DFT results

Within a learned potential, on a structure that the potential relaxed and DFT didn't, La3CrO6 (P21/c, monoclinic) is found to have a volume by a learned potential, on a structure that it relaxed and DFT didn't of 14.31 Å³ per atom, a formation energy by a learned potential, on a structure that it relaxed and DFT didn't of -3.318 eV per atom and an energy above rivals by a learned potential, on a structure that it relaxed and DFT didn't of 143 meV per atom.
Ag2PdO2 (Immm, orthorhombic) was studied in r²SCAN+rVV10, where its energy of formation equals -0.34 eV per atom.
Within DFT (PBE), MnFeAs (Pnma, orthorhombic) is found to have a volume of 13.0 Å³ per atom. When MnFeAs (P4/nmm) is measured, the volume is 14.00 Å³/atom (diffraction).
LiGdO2 (Pnma, orthorhombic) was studied in hybrid DFT (HSE06), where its calculated least direct gap equals 5.98 eV and its density equals 6.30 g/cm³.
Within PBE+U, iron(II) molybdate (FeMoO4) (I41md, tetragonal) is found to have a lead of the best altermagnetic order over the best other of 20.0 meV per magnetic atom, a mean altermagnetic splitting of 0.082 eV and a largest altermagnetic splitting of 0.64 eV.
Within r²SCAN+rVV10, RbLuHf2O6 (P21/m, monoclinic) is found to have a net moment of 0.00 μB per atom.
Within r²SCAN+rVV10, V2O2F (C2/m) is found to have a calculated band gap of 0.00 eV.
Within DFT (r2SCAN), CaPbTi2O6 (R3) is found to have a density of 6.11 g/cm³, an energy above competing phases of 30 meV/atom and a cohesive energy of 6.10 eV/atom.
NaLu5C2O4 (C2/m) (ion: Na, by: vacancy) was studied in the learned potential PET-MAD (on structures that it relaxed and DFT didn't), where its migration barrier for Na by vacancies, by a learned potential equals 1.26 eV.
Within DFT (r2SCAN), BaPd2As2 (P4/nmm, tetragonal) is found to have a bulk modulus of 85 GPa.
Within r²SCAN+U+rVV10, TlVHBr2 (C2, monoclinic) is found to have an energy of formation of -0.67 eV per atom.
sodium aluminate (NaAlO2) (Pna21, orthorhombic) was studied in r²SCANh, where its calculated band gap equals 5.53 eV.
Within DFT (r2SCAN), CsNpO4 (P21/c) is found to have a volume of 18.9 Å³ per atom.
LuNi (P63/mmc, hexagonal) was studied in DFT (PBE), where its volume equals 19.8 Å³ per atom.
Within hybrid DFT (HSE06), ZrTi2N3I3 (Pmmn, orthorhombic) is found to have a calculated band gap of 1.11 eV.
Within r²SCAN+rVV10, NbSe2I2 (C2/m, monoclinic) is found to have a density of 5.54 g/cm³, an energy above competing phases of -27 meV/atom and a cohesive energy of 3.69 eV/atom.
Within DFT (PBE), Cr2IrPt5 (Cmmm) is found to have an energy of formation of -0.22 eV per atom.
Within r²SCAN+rVV10, MgFeP (P4/nmm, tetragonal) is found to have a volume of 14.7 Å³ per atom.
Rb2FeF4 (I4/mmm, tetragonal) was studied in DFT (r2SCAN), where its volume equals 17.3 Å³ per atom.
Within DFT (r2SCAN), Tl2Cd2Te3 (Pnma) is found to have a density of 6.86 g/cm³, an energy above competing phases of 11 meV/atom and a cohesive energy of 2.34 eV/atom.
Within r²SCAN+rVV10, ordered Hg0.5Cd0.5Te (R32, rhombohedral) is found to have a volume of 43.5 Å³ per atom.
Within r²SCAN+rVV10, HgPt2I6 (C2/m) is found to have a volume of 36.1 Å³ per atom.
Within r²SCAN+U, K2Li3Mn4O10 (P1, triclinic) is found to have a net moment of 0.00 μB per atom.
Within DFT (r2SCAN), CrOs3 (P63/mmc) is found to have a density of 19.24 g/cm³, a cohesive energy of 6.90 eV/atom and a states at Fermi level of 0.75 per eV per atom.
Sr2PI (R-3m) was studied in HSEsol, where its calculated least direct gap equals 2.32 eV, its calculated band gap with spin-orbit coupling equals 2.17 eV, its density equals 4.11 g/cm³ and its energy above competing phases equals -71 meV/atom.
Li6UO6 (R-3m) was studied in DFT (r2SCAN), where its volume equals 11.4 Å³ per atom. In the lab, it shows a volume of 11.35 Å³/atom (diffraction).
CaMn2Cu3P3 (Amm2) was studied in DFT (r2SCAN), where its energy of formation equals -0.51 eV per atom.
Within DFT (r2SCAN), Zr10Sb7 (P-31m) is found to have a volume of 22.4 Å³ per atom.
Within DFT (r2SCAN), BaCuSeF (P4/nmm, tetragonal) is found to have an energy of formation of -2.25 eV per atom.
potassium hexafluorobismuthate (KBiF6) (P42/mcm, tetragonal) was studied in DFT (PBE), where its calculated band gap equals 2.96 eV.
Rb2HgTeO4 (P4/mmm) was studied in r²SCAN+rVV10, where its volume equals 19.2 Å³ per atom.
Within DFT (r2SCAN), Sr2NbMoO6 (I4/m, tetragonal) is found to have a density of 5.89 g/cm³, an energy above competing phases of -1 meV/atom and a cohesive energy of 6.19 eV/atom.